DFT results

When TaNb2Se6H3 (Cm) is calculated with HSE06+D3(BJ) (remark: without LO-TO splitting), the highest Γ-point phonon frequency is 1395 cm^-1.
We ran HSE on c-boron nitride (uniaxial strain ∥ [001]: +3.6%, transverse dimensions constant) (remark: without LO-TO splitting) and found that its highest Γ-point phonon frequency is 1043 cm^-1. When unstrained BN (zinc blende (cubic), F-43m) is measured, the highest zone-centre phonon is 1056 cm⁻¹ (Raman scattering).
When tetragonal Hf₄ScN₄ (I4/m, No. 87) is calculated with PET-OMat-S (machine-learned potential) (remark: without LO-TO splitting), the highest Γ-point phonon frequency is 545 cm^-1.
We ran PBEsol0 on cubic AlAuHf (F4̄3m, No. 216) (remark: without LO-TO splitting) and found that its highest Γ-point phonon frequency is 274 cm^-1.
We ran HSE on In3Al3Sb2As4 (P3m1) (-1% biaxial strain in the (11-20) plane) (remark: without LO-TO splitting) and found that its highest Γ-point phonon frequency is 378 cm^-1.
When tetragonal ordered LiMg₀.₅Zn₀.₅Bi (P4̄m2, No. 115) (fixed Li₂MgZnSb₂ cell) is calculated with GGA-PBEsol (remark: without LO-TO splitting), the highest Γ-point phonon frequency is 354 cm^-1.
We ran GGA-PBEsol on trigonal Ge₂ZnS₂Te (P3m1, No. 156) (remark: without LO-TO splitting) and found that its highest Γ-point phonon frequency is 266 cm^-1.
We ran r²SCAN on tetragonal ZnAg₂SiTe₄ (I4̄, No. 82) (fixed Ag₂ZnTiTe₄ cell) (remark: without LO-TO splitting) and found that its highest Γ-point phonon frequency is 325 cm^-1.
We ran PET-OMAD-S (machine-learned potential) on tetragonal CaLi₄N₂ (I4₁/amd, No. 141) (remark: without LO-TO splitting) and found that its highest Γ-point phonon frequency is 788 cm^-1.
When rhombohedral MgSe₂ (R3̄m, No. 166) (+2.4% equibiaxial strain in (0001)) is calculated with HSE (remark: without LO-TO splitting), the highest Γ-point phonon frequency is 295 cm^-1.
When R-Nb2O5 (C2/m) (-1% uniaxial strain along [001]) is calculated with r²SCAN (remark: without LO-TO splitting), the highest Γ-point phonon frequency is 823 cm^-1. In experiments on unstrained Nb2O5 (N, C2/m), the highest zone-centre phonon is 995 cm⁻¹ (298 K).
When cubic CuLaAl₂ (F4̄3m, No. 216) is calculated with MACE-MPA-0 (machine-learned potential) (remark: without LO-TO splitting), the highest Γ-point phonon frequency is 253 cm^-1.